Computed values

* NbVMn4 (space group F-43m, no. 216), (100) surface: r²SCAN surface energy 2.46 J/m²
* HfMo2O5 (space group Cc): r²SCAN volume 11.5 Å³ per atom
* LaScHfO5 (space group C2/m): r²SCAN theoretical band gap 4.24 eV
* zinc tin diarsenide (space group R3m, no. 160): r2SCAN+rVV10 volume 24.9 Å³ per atom [experiment: ZnSnAs2 (I-42d): volume = 25.04 Å³/atom (diffraction)]